DFT results

When GeWO5 (I4mm) (at 4.5 gigapascals) is calculated with PBEsol, the lattice parameter a is 5.029 angstrom, the length of lattice vector c is 8.616 angstrom, the density ρ is 5.128 g/cm3, the mean nearest-neighbour (NN) spacing is 1.786 angstrom, the minimum distance from Ge to its nearest neighbors is 1.788 angstrom and the longest Ge bond length in the first coordination shell is 1.794 angstrom.
When CoFeNi2 (P4mm) (uniaxially strained by -1% along [001]) is calculated with PBE, the lattice parameter a is 2.497 angstrom, the length of lattice vector c is 7.097 angstrom, the density ρ is 8.711 g/cm3, the mean nearest-neighbour (NN) spacing is 2.477 angstrom, the minimum distance from Ni to its nearest neighbors is 2.457 angstrom and the longest Ni bond length in the first coordination shell is 2.508 angstrom.
We ran rev-vdW-DF2 on Ge2SeS (Pmc2_1) (ε_biax = +1.2% in the (001) plane) and found that its lattice parameter a is 3.833 angstrom, its unit cell dimension b is 4.401 angstrom, its length of lattice vector c is 10.78 angstrom, its density ρ is 4.682 g/cm3, its mean nearest-neighbour (NN) spacing is 2.489 angstrom and its minimum distance from Ge to its nearest neighbors is 2.428 angstrom.
When Mg2Fe21Ge6 (Fm-3m) is calculated with PBE, the lattice parameter a is 11.66 angstrom.
We ran PBE on K4ZnP2 (R-3m) and found that its lattice parameter a is 5.675 angstrom, its length of lattice vector c is 26.32 angstrom, its density ρ is 1.925 g/cm3 and its mean nearest-neighbour (NN) spacing is 2.852 angstrom. Experimentally, K4ZnP2 (R-3m) has a = 5.664, c = 26.101 Å (diffraction).
When CdSnF6 (R-3) is calculated with PBE, the lattice parameter a is 5.579 angstrom, the length of lattice vector c is 14.85 angstrom, the density ρ is 4.296 g/cm3 and the mean nearest-neighbour (NN) spacing is 2.037 angstrom. Experimentally, it has a = 5.37, c = 14.47 Å (diffraction).
We ran PBE on Al2PAs (P-4m2) and found that its lattice parameter a is 3.975 angstrom, its length of lattice vector c is 11.22 angstrom, its density ρ is 2.995 g/cm3 and its mean nearest-neighbour (NN) spacing is 2.425 angstrom.
We ran PBEsol on MgZnHg6SeSTe6 (R3m) (ε_biax = -0.75% in the (0001) plane) and found that its lattice parameter a is 8.854 angstrom, its length of lattice vector c is 22.05 angstrom, its density ρ is 7.220 g/cm3, its mean nearest-neighbour (NN) spacing is 2.630 angstrom, its minimum distance from S to its nearest neighbors is 2.343 angstrom and its longest S bond length in the first coordination shell is 2.638 angstrom.
When BaSrNbTiO6 (P4mm) (ε_biax = +1.2% in the (001) plane) is calculated with PBEsol, the lattice parameter a is 4.049 angstrom, the length of lattice vector c is 7.936 angstrom, the density ρ is 5.892 g/cm3, the mean nearest-neighbour (NN) spacing is 2.149 angstrom, the minimum distance from O to its nearest neighbors is 1.941 angstrom and the longest O bond length in the first coordination shell is 2.025 angstrom.
We ran PBEsol on Pt4Bi7Sb (R3) and found that its lattice parameter a is 9.393 angstrom, its length of lattice vector c is 11.76 angstrom, its density ρ is 13.12 g/cm3, its mean nearest-neighbour (NN) spacing is 2.740 angstrom, its minimum distance from Sb to its nearest neighbors is 2.682 angstrom and its longest Sb bond length in the first coordination shell is 2.981 angstrom.
When marcasite-type ruthenium diantimonide (Pnnm) (ε_biax = -1.2% in the (001) plane) is calculated with PBE, the lattice parameter a is 5.946 angstrom, the unit cell dimension b is 6.662 angstrom, the length of lattice vector c is 3.246 angstrom, the density ρ is 8.900 g/cm3, the mean nearest-neighbour (NN) spacing is 2.620 angstrom and the minimum distance from Ru to its nearest neighbors is 2.620 angstrom. Experiment gives RuSb2 (Pnnm) a = 5.951, b = 6.674, c = 3.179 Å (diffraction, on the paper's own axes). Experiment gives unstrained RuSb2 (loellingite, Pnnm) a density of 9.063 g/cm³ (298 K).
When titanium dioxide-II (Pbcn) (uniaxially strained by -0.5% along [001]) is calculated with PBEsol, the lattice parameter a is 4.547 angstrom, the unit cell dimension b is 5.502 angstrom, the length of lattice vector c is 4.855 angstrom, the density ρ is 4.368 g/cm3, the mean nearest-neighbour (NN) spacing is 1.866 angstrom and the minimum distance from Ti to its nearest neighbors is 1.866 angstrom. When TiO2 (Pbcn) is measured, a = 4.531, b = 5.501, c = 4.906 Å (powder, on the paper's own axes). When unstrained TiO2 (TiO2 II (α-PbO2 type), Pbcn) is measured, the density is 4.329 g/cm³.